compound, space group, case, experiment, functional, remark, result
Rb₂PdC₂, #164, on the lattice of K2PdC2, "Rb2PdC2 (P-3m1): optical gap 2.77 eV (at the absorption edge's inflection point, at an unstated temperature, by diffuse reflectance, on a powder)", evGW@r2SCAN, -, calculated electronic band gap 2.99 eV
Ga4InN5, Immm, -, "In0.20Ga0.80N (alloy, P63mc): band gap 2.4 eV (film, 298 K, n-type, corrected for Fermi energy using interpolated electron mass, resonant Raman scattering)", PBE0, -, calculated electronic band gap 2.40 eV
SrBeSbH, P3m1, +1.5% uniaxial strain along [0001], -, DFT-r2SCAN, without LO-TO splitting, highest Γ-point phonon frequency 1491 cm^-1
P₂SSe₂, #12, -, -, DFT (LDA), -, volume per atom 19.7 A^3/atom
SrB2PtO6, R-3, +3% biaxial strain in the (11-20) plane, -, DFT-PBEsol, -, static εr 9.3
Ga₃AlSb₂As₂, #42, -, -, DFT-PBEsol, without LO-TO splitting, highest Γ-point phonon frequency 328 cm^-1
VNbAs2P2, Cm, on the lattice of TaNbAs2P2, -, PBEsol+DMFT, -, largest long-lived d-shell local moment in the paramagnetic state 0.106 μB; largest equal-time local magnetic moment of any d shell 1.843 μB; quasi-particle mass in units of the bare band mass 1.134
Sr₂ScNbO₆, #12, +3.6% shear strain between [001] and [010], -, MACE-MPA-0 (machine-learned potential), -, energy difference ΔE with respect to the unstrained lattice 3.133 meV per atom; shearing stress 2.095 GPa
SrRuHgH₆, #160, -, -, AM05, -, calculated lowest direct band-gap energy E_dir 2.317 eV
Ca3Cd6BiSb2, C2/m, -, -, HISS, doubtful, mean density of states in a window of roughly ±0.4 eV centred on EF 0.282 states/eV per atom
GeSi₅C₆, #157, -, -, DFT-HSE06, -, calculated lowest direct band-gap energy E_dir 3.233 eV
HfV₂Mo₃, #65, -, -, vdW-DF2, -, mean density of states in a window of roughly ±0.2 eV centred on EF 1.014 states/eV per atom
ZnPtSn, #216, -, -, MS-PBEl, -, mean density of states in a window of roughly ±0.2 eV centred on EF 0.373 states/eV per atom; ⟨vF⟩ 11.10 10⁵ m/s
NaTi2BiO6, R3, -, -, DFT (LDA), doubtful: it includes the strain energy of another functional's geometry, enthalpy of formation -2.68 eV/atom
In2PdClBr3, Amm2, -, -, DFT-PBEsol, -, modulus of rigidity (Hill average) 7.79 GPa; Hill-averaged Young's modulus 19.88 GPa; Poisson's ratio (Hill) 0.276; longitudinal wave velocity of the polycrystalline aggregate 2.324 km s⁻¹; vt (polycrystal) 1.293 km s⁻¹; Debye characteristic temperature from elastic data 136.3 K
InAu₂Sb, #6, -1.5% uniaxial strain along [010], -, MACE-MPA-0 (machine-learned potential), -, volume per atom 22.7 A^3/atom
KAuH2, Immm, -, -, DFT-HSE06, without LO-TO splitting, highest Γ-point phonon frequency 1288 cm^-1
CaSnSSe, #25, -, -, WC, doubtful, enthalpy of formation -1.41 eV/atom
Li₂Ga₂Se₃S, #5, -, -, DFT-PBEsol, -, longitudinal wave velocity of the polycrystalline aggregate 4.043 km s⁻¹; vt (polycrystal) 2.143 km s⁻¹; Debye characteristic temperature from elastic data 254.1 K
CaAuGaAl₂, #107, -, -, PET-OMat-S (machine-learned potential), -, volume per atom 20.1 A^3/atom
ScPO₄, #14, -, -, r2SCAN+D3(BJ), -, enthalpy of formation -2.78 eV/atom
FrK₂F₃, #164, +2.4% uniaxial strain along [0001], -, DFT-PBEsol, -, calculated lowest direct band-gap energy E_dir 5.299 eV
TaTiSi₂, #31, on the lattice of ZrTiSi2, -, DFT-HSE06, -, mean density of states in a window of roughly ±0.2 eV centred on EF 0.416 states/eV per atom
Cu₂InAlSSe₃, #1, -, -, DFT-PBEsol, -, volume per atom 21.8 A^3/atom